MACE-MPA-0 (machine-learned potential) run on AuNi3 (Pm-3m) finished: atomic volume = 12.7 Å³/atom
r2SCAN meta-GGA run on GdTaO4 (P2/c), -2% biaxial strain in the (001) plane finished: atomic volume = 12.3 Å³/atom; vs experiment: unstrained GdTaO4 (P2/c): volume = 12.61 Å³/atom (diffraction)
r2SCAN meta-GGA run on Ba2SrCa3As6 (R32) finished: atomic volume = 30.7 Å³/atom
PET-OMat-S (machine-learned potential) run on Ti2Zr2BiSb (No. 63) finished: atomic volume = 22.0 Å³/atom
Stillinger-Weber (force field) run on ordered ZnTe0.5S0.5 (No. 26) finished: atomic volume = 24.2 Å³/atom
r2SCAN meta-GGA run on MgPb4Se5 (No. 71) finished: atomic volume = 27.8 Å³/atom
rMS-RPBEl run on Mo2RuNi (No. 123) finished: atomic volume = 13.7 Å³/atom
DFT (PBEsol) run on AuCuSn (I4/mmm) finished: atomic volume = 17.7 Å³/atom
SevenNet-l3i5 (machine-learned potential) run on MgZn2As2 (P-3m1) finished: atomic volume = 19.9 Å³/atom
MACE-MPA-0+D3(BJ) (machine-learned potential) run on TlIn3H4S4 (No. 1) (remark: doubtful: it relaxed to a cell whose proportions differ from the given one's by over 8%) finished: atomic volume = 24.6 Å³/atom
HSE06 hybrid DFT run on YNi2SiP (No. 107) finished: atomic volume = 14.2 Å³/atom
SevenNet-l3i5 (machine-learned potential) run on W2Mo2Ge3Si5 (P4mm) finished: atomic volume = 14.3 Å³/atom
MS2 run on RbScTe2 (No. 194), +1.6% biaxial strain in the (0001) plane finished: atomic volume = 34.8 Å³/atom
LDA+U run on Li3VO4 (No. 121) finished: atomic volume = 10.0 Å³/atom; vs experiment: Li3VO4 (Pmn21): volume = 10.65 Å³/atom (diffraction)
r2SCAN+D3(BJ) run on Ga2Te5 (No. 12) finished: atomic volume = 32.1 Å³/atom
SCAN run on Ti2RuRh (No. 225) finished: atomic volume = 14.3 Å³/atom
HSE06 hybrid DFT run on Ba2CuAg3O4 (No. 12) finished: atomic volume = 18.3 Å³/atom
HSE06 hybrid DFT run on Ag3Al5 (No. 38) finished: atomic volume = 16.7 Å³/atom
PET-OMat-S (machine-learned potential) run on Na2N3Br (P4/mbm) finished: atomic volume = 17.9 Å³/atom
DFT-LDA run on InGa4AlAs6 (P3m1) finished: atomic volume = 23.1 Å³/atom
HSE06 hybrid DFT run on ordered Cd0.5Zn0.5Se (No. 122) finished: atomic volume = 25.9 Å³/atom
SCAN run on CaGeO (No. 129) finished: atomic volume = 16.5 Å³/atom
DFT-LDA run on β-Si3N4 finished: atomic volume = 10.3 Å³/atom; vs experiment: volume = 10.39 Å³/atom (150 K, diffraction)
vdW-DF3-opt1 run on kesterite Cu2ZnSnSe4 (I-4) finished: atomic volume = 22.9 Å³/atom; vs experiment: Cu2ZnSnSe4 (I-42m): volume = 22.93 Å³/atom (diffraction)